DFT results

According to DFT (r2SCAN), Y$_{2}$Rh$_{5}$GeB$_{2}$ (P4/mbm, no. 127) has a V/N of 14.1 Å³ per atom. At the DFT (r2SCAN) level, Ca$_{5}$Al$_{5}$Sn (P$\bar{6}$m2, no. 187) shows a V/N of 25.3 Å³ per atom. According to DFT (r2SCAN), Ni14AlSb (P4/mmm) has a V/N of 11.2 Å³ per atom. According to DFT (r2SCAN), Mn$_{2}$Pd$_{3}$Cu (Pmmm, no. 47) has a V/N of 14.2 Å³ per atom. According to DFT (r2SCAN), beta-pyrochlore KOs$_{2}$O$_{6}$ has a V/N of 14.3 Å³ per atom. In experiments on it, the volume is 14.25 Å³/atom (diffraction). According to DFT (r2SCAN), ordered K$_{0.5}$Li$_{0.5}$BeF$_{3}$ (C2/c, no. 15) has a V/N of 11.1 Å³ per atom. According to r2SCAN+U, CrNbO$_{4}$ (I4$_{1}$md, no. 109) has a V/N of 10.9 Å³ per atom. At the DFT (r2SCAN) level, MnPt$_{2}$Sn$_{4}$ (R$\bar{3}$m, no. 166) shows a V/N of 21.6 Å³ per atom. According to r2SCAN+rVV10, K$_{2}$VP$_{2}$S$_{7}$ (C2/m, no. 12) has a V/N of 24.3 Å³ per atom. According to DFT (r2SCAN), Ni$_{3}$Pt$_{2}$Cu$_{3}$ (Pmmm, no. 47) has a V/N of 12.2 Å³ per atom. At the DFT (r2SCAN) level, YMgPt$_{2}$Si$_{2}$ (P$\bar{3}$m1, no. 164) shows a V/N of 17.5 Å³ per atom. At the DFT (r2SCAN) level, K$_{3}$NbO$_{3}$S (P2$_{1}$/m, no. 11) shows a V/N of 22.4 Å³ per atom. According to r2SCAN+rVV10, LaAuSb (Cm, no. 8) has a V/N of 27.1 Å³ per atom. In the lab, LaAuSb (P63/mmc) shows a volume of 26.13 Å³/atom (295 K, diffraction). According to r2SCAN+rVV10, InHCl$_{4}$ (C2/c, no. 15) has a V/N of 26.7 Å³ per atom. At the r2SCAN+rVV10 level, C$_{18}$H$_{18}$N$_{2}$O$_{6}$ (P$\bar{1}$, no. 2) shows a V/N of 9.0 Å³ per atom. In experiments on it, the volume is 9.67 Å³/atom (90 K, diffraction). According to r2SCAN+rVV10, Cd(NH$_{3}$)$_{2}$Cl$_{2}$ (C2/m, no. 12) has a V/N of 11.8 Å³ per atom. At the r2SCAN+rVV10 level, CaFeP (P4/nmm) shows a V/N of 17.6 Å³ per atom. According to DFT (r2SCAN), KRu$_{2}$(P$_{2}$O$_{7}$)$_{2}$ (P$\bar{1}$, no. 2) has a V/N of 12.5 Å³ per atom. According to DFT (r2SCAN), FeRhPtCu (F$\bar{4}$3m, no. 216) has a V/N of 13.3 Å³ per atom. At the DFT (r2SCAN) level, Yb$_{2}$SnTaO$_{6}$ (C2/m, no. 12) shows a V/N of 14.3 Å³ per atom. According to DFT (r2SCAN), SrPtCu (Imma, no. 74) has a V/N of 19.1 Å³ per atom. At the DFT (r2SCAN) level, RhZn$_{2}$Ge$_{2}$ (C2/m, no. 12) shows a V/N of 15.9 Å³ per atom. According to DFT (r2SCAN), Ba$_{2}$Ge$_{3}$ (Imm2, no. 44) has a V/N of 32.1 Å³ per atom. At the DFT (r2SCAN) level, TaNbNi (Ima2, no. 46) shows a V/N of 15.5 Å³ per atom.